## Be$_{3}$PdB [No. 160]
r2SCAN meta-GGA results
formation energy from the elements: 0.0 eV per atom

## Cu$_{3}$AsS$_{4}$ [No. 121], compare: mixture
RPBE results
V$_{0}$ (RPBE): 19.48 A^3/atom
ΔE$_{f}$ (RPBE): -0.143 eV per atom
experimental value: Cu3AsS4 (Pmn21): volume 18.37 Å³/atom (diffraction); Cu3AsS4 (phase not stated): formation enthalpy -172.2 kJ/mol, or -0.2231 eV/atom (298 K, EMF)

## BeTi [No. 221]
r2SCAN meta-GGA results
formation energy from the elements: -0.2 eV per atom

## TiHfSe$_{4}$ [No. 10]
r2SCAN+rVV10 results
theoretical minimum direct band gap: 0.20 eV